{"formula": "cubic stannic oxide", "sg": "Pa-3", "case": "Mn_{Sn} defect, 1 out of 16", "xc": "B3LYP", "theoretical maximum bandgap in the neighbourhood of the Fermi energy [eV]": 2.811, "theoretical HOMO-LUMO energy gap ΔEHL [eV]": 2.811, "net magnetic moment of the simulation cell (spin only) [Bohr magnetons]": 3, "largest atomic spin magnetic moment [Bohr magnetons]": 2.853, "observed": "undoped SnO2 (P42/mnm): band gap = 3.6 eV (300 K, optical)"}
{"formula": "Hf1 Sn1 W2", "sg": "P21/m", "xc": "mBEEF", "near-Fermi-level density of states (DOS, window half-width ≈ 0.4 eV) [states/eV per atom]": 0.524}
{"formula": "Ge1 N4 Si1 Sn2", "sg": "Cm", "xc": "HSE06", "theoretical band gap [eV]": 1.3}
{"formula": "Co1 Cr3 Nb1 Ta1", "sg": "P2/m", "xc": "SevenNet-l3i5 (machine-learned potential)", "volume per atom [Å^3/atom]": 14}
{"formula": "Na2LiRhH6", "sg": "P-3m1", "case": "Ca substituting for Na, 1 in 6", "xc": "PBEsol", "remark": "doubtful", "net magnetic moment of the simulation cell (spin only) [Bohr magnetons]": 0.099, "largest atomic spin magnetic moment [Bohr magnetons]": 0.008}
{"formula": "Ge1 S3 Sc6 Se2(010) surface", "sg": "C2/m", "case": "slab thickness = 11.2 Å", "xc": "HSEsol", "theoretical band gap [eV]": 0.0}
{"formula": "chromium monogermanide (CrGe)", "sg": "P6/mmm", "xc": "LDA", "near-Fermi-level density of states (DOS, window half-width ≈ 0.2 eV) [states/eV per atom]": 0.864}
{"formula": "La2 Mg1 Y1", "sg": "C2/m", "xc": "PBEsol", "remark": "doubtful: it relaxed to a cell whose proportions differ from the given one's by over 8%; without LO-TO splitting", "highest optical phonon frequency at Γ [cm^-1]": 202}
{"formula": "Br5 P1 Rb2", "case": "film, in (100) orientation,, around 12 Å in thickness, indices relative to the ordered structure's axes", "xc": "HSE06", "E_vac − E_VBM [eV]": 6.2}
{"formula": "Y6NiIn2", "sg": "P-62m", "case": "neutral Y interstitial, 27-atom cell, from the pure elements", "xc": "MACE-MPA-0 (machine-learned potential)", "E_form [eV]": 1.9}
{"formula": "Br6 Hg2 Na1 Rb1", "sg": "R-3", "case": "Ga_{Hg} defect, 1 out of 8", "xc": "PBEsol", "unit-cell parameter a [Å]": 7.099, "cell parameter along the c axis [Å]": 24.87, "mean dopant-site bond length (CN = 6) [Å]": 2.754, "ΔV/V (per-atom volumes) [%]": -0.387}
{"formula": "Se5 Te3 Ti2 Zr2", "sg": "P1", "case": "V_{Zr} (q = 0) defect (next to 4 Se and 2 Te), calculated in a cell of 36 atoms", "xc": "mBEEF", "near-Fermi-level density of states (DOS, window half-width ≈ 0.4 eV) [states/eV per atom]": 0.297}
{"formula": "Ca2 N3 Nb1(001) surface", "sg": "C2/c", "case": "slab thickness = 10.5 Å", "xc": "LDA", "remark": "doubtful: it includes the strain energy of another functional's geometry", "surface formation energy [J/m²]": 1.7}
{"formula": "Ca2 Ge3 In1 Ir4", "sg": "P-4m2", "xc": "LDA", "near-Fermi-level density of states (DOS, window half-width ≈ 0.4 eV) [states/eV per atom]": 0.430}
{"formula": "Cl2 Si1 Sr3", "sg": "Immm", "xc": "PBEsol", "bulk modulus K [GPa]": 25}
{"formula": "LiSr4Nb3O12", "sg": "Im-3m", "xc": "r2SCAN", "volume per atom [Å^3/atom]": 13}